Calculations on Ga2Al2N3As (Pm, monoclinic) with DFT (LDA) yield a density of electronic states g(E) within roughly 0.4 eV on either side of the Fermi level of 0.035 states/eV per atom.
Calculations on ordered GaP0.25As0.5Sb0.25 (I-4, tetragonal) (under uniaxial strain of -3% in the [110] direction, other dimensions fixed) with SevenNet-0 (machine-learned potential) (remark: without LO-TO splitting) yield a highest optical phonon frequency at Γ of 318 cm⁻¹.
Calculations on Rb5NaS2Te (P4/mmm, tetragonal) with DFT-HSE06 yield a density of 2.369 g cm⁻³, a mean NN distance of 3.091 Å, an a of 6.186 Å, a c lattice constant of 11.76 Å and a nearest-neighbor distance averaged over S atoms of 2.585 Å.
Calculations on CaMnRhAs2 (F222, orthorhombic) with PET-OMat-S (machine-learned potential) yield a frequency of the highest optical mode at Γ in the computed cell of 279.9 cm⁻¹.
Calculations on LiNbRhIn (F-43m, cubic) with MS-B86bl yield an effective mass of electrons of 0.33 m_e.
With DFT-r2SCAN, we obtain for ordered ZrIn0.5Al0.5 (P4/mmm, tetragonal) (biaxial ε_∥ = -0.5%, (100) plane) (remark: without LO-TO splitting) a highest optical phonon frequency at Γ of 310 cm⁻¹.
Calculations on SrMgAu2In2 (P-3m1, trigonal) with DFT-PBEsol yield a density of electronic states g(E) within roughly 0.2 eV on either side of the Fermi level of 0.405 states/eV per atom, a G_VRH of 21.34 GPa, a VRH Young's modulus of 57.12 GPa, an elastic modulus C11 of 121.2 GPa, an elastic modulus C12 of 83.00 GPa and an elastic modulus C13 of 28.90 GPa.
Calculations on Ni5Al (Cmmm, orthorhombic) with DFT-HSE06 (remark: doubtful) yield a lowest optical phonon frequency at Γ (imaginary shown as negative) of -286.6 cm⁻¹.
With TM, we obtain for AgZn2InS4 (I-42m) a directionally averaged hole effective mass (harmonic mean) of 0.373 m_e.
Calculations on Fe2CrCSn (P4/mmm, tetragonal) (uniaxially strained by +1.5% along [001]) with DFT-PBEsol (remark: without LO-TO splitting) yield a highest optical phonon frequency at Γ of 619 cm⁻¹.
Calculations on Sc2InF7 (Cmmm) with SevenNet-0 (machine-learned potential) yield a bulk modulus K of 72 GPa.
With DFT-PBEsol, we obtain for Pb2CdS3 (Immm, orthorhombic) a directionally averaged hole effective mass (harmonic mean) of 0.239 m_e, a G_VRH of 27.24 GPa, a VRH Young's modulus of 71.72 GPa, a ν_H of 0.316 and a polycrystalline longitudinal elastic wave velocity v_l of 3.732 km s⁻¹.
With r²SCANh, we obtain for rhombohedral BaTiO3 (biaxial ε_∥ = +1.6%, (0001) plane) a theoretical min. direct gap of 4.255 eV. Measurements on unstrained BaTiO3 (tetragonal, P4mm) find a smallest direct gap of 3.05 eV (single crystal, 298 K, from k^2 extrapolation, optical absorption edge).
With DFT-HSE06, we obtain for ordered Nb0.25Ta0.75 (P4_2/mmc, tetragonal) a density of electronic states g(E) within roughly 0.2 eV on either side of the Fermi level of 0.556 states/eV per atom, a G_VRH of 64.56 GPa, a VRH Young's modulus of 175.1 GPa, an elastic modulus C11 of 316.3 GPa, an elastic modulus C12 of 134.5 GPa and an elastic modulus C13 of 168.3 GPa.
Calculations on KTlI2 (R3m, rhombohedral) (uniaxially strained by +1.5% along [11-20]) with WC yield a lowest optical phonon frequency at Γ (imaginary shown as negative) of 46.41 cm⁻¹.
With DFT-PBEsol, we obtain for CaRu2S5O (Cm, monoclinic) a mean atomic volume of 16.0 Å³/atom.
With DFT-HSE06, we obtain for ordered MgSbS2Br0.5Cl0.5 (Cm, monoclinic) a formation energy of -1.02 eV/atom.
With DFT-HSE06, we obtain for LuTeCl (P4/nmm, tetragonal) a mean atomic volume of 24.4 Å³/atom.
Calculations on MgNb2O6 (P2_1/c, monoclinic) with DFT-r2SCAN yield a formation energy of -2.91 eV/atom. When MgNb2O6 (Pbcn) is measured, the formation enthalpy is -2576 kJ/mol (powder, DSC heat of reaction of MgO with Nb2O5).
With MGGAC, we obtain for Sr2HfS4 (Pbam, orthorhombic) a directionally averaged hole effective mass (harmonic mean) of 0.707 m_e.
Calculations on ZnO (P6_3mc, hexagonal) (biaxial ε_∥ = -1%, (11-20) plane) with DFT-r2SCAN yield a mean atomic volume of 11.7 Å³/atom.
With AM05, we obtain for LiAu (P4/nmm, tetragonal) (superlattice period 4 + 4) a density of electronic states g(E) within roughly 0.4 eV on either side of the Fermi level of 0.328 states/eV per atom.
Calculations on YAuAl2 (Cmcm, orthorhombic) with DFT-r2SCAN yield a formation energy of -0.74 eV/atom.
With PET-OMat-S (machine-learned potential), we obtain for IrPt2Sn (P4/mmm, tetragonal) (remark: without LO-TO splitting) a highest optical phonon frequency at Γ of 175 cm⁻¹.